First-principles data

Calculations on h-BN in P63/mmc (+1.5% biaxial strain in the (0001) plane, other dimensions held) with GW (G₀W₀@PBE) yield a calculated Eg (direct) of 4.932 eV. Experiment gives BN (hexagonal layered, P63/mmc) a smallest direct gap of 6.36 eV (film, 300 K, photocurrent excitation spectroscopy). Calculations on Pb₂SnTiO₆ in Pmm2 with DFT (LDA) yield a calculated Eg (direct) of 1.796 eV. With HSE06@PBE, we obtain for LiLaTe₂O₈ in I-4 a calculated Eg (direct) of 3.986 eV. Calculations on NaAgClBr in R3m with RPBE yield a calculated Eg (direct) of 2.563 eV.